Within r2SCANh, Y2TlCsSe4 (P-6m2) is found to have a computed band gap of 2.46 eV.
In2AgAsTe2 (I-4m2) was studied in mBEEF, where its computed band gap equals 0.00 eV.
W2BiAgO8 (I-4) was studied in DFT-LDA, where its computed band gap equals 2.33 eV.
GaIn4P3As2 (R3m) was studied in HISS+SOC, where its computed band gap equals 0.89 eV.
When SnO2 (P42/mnm) is measured, the band gap is 3.6 eV (n-type). Within SCAN+rVV10, rutile SnO2 (P42/mnm) is found to have a computed band gap of 1.71 eV.
Within HSE06 hybrid DFT, Bi2SrS4 (R-3m) is found to have a computed band gap of 1.76 eV.
Within r2SCAN0, AlIn2N3 (P-3m1) (-1.6% equibiaxial strain in (0001)) is found to have a computed band gap of 3.47 eV.
As measured, LaKS2 (R-3m) has an optical gap of 3.82 eV (at room temperature, from the photoluminescence excitation spectrum, on a lightly Eu-doped single crystal). Within HSE06 hybrid DFT, LaKS2 (R-3m) (-1.5% [1-100] uniaxial strain) is found to have a computed band gap of 3.46 eV.
VRbN2 (I-42d) was studied in HSE06 hybrid DFT, where its computed band gap equals 1.38 eV.
Within MS1, Ga3PAs2 (I-4m2) is found to have a computed band gap of 1.17 eV.
Au3Ge (Pm-3m) was studied in HSE06 hybrid DFT, where its computed band gap equals 0.00 eV.
In2GaAl2As5 (I-4m2) (on the lattice of In2GaAl2P5) was studied in DFT (PBEsol), where its computed band gap equals 1.04 eV.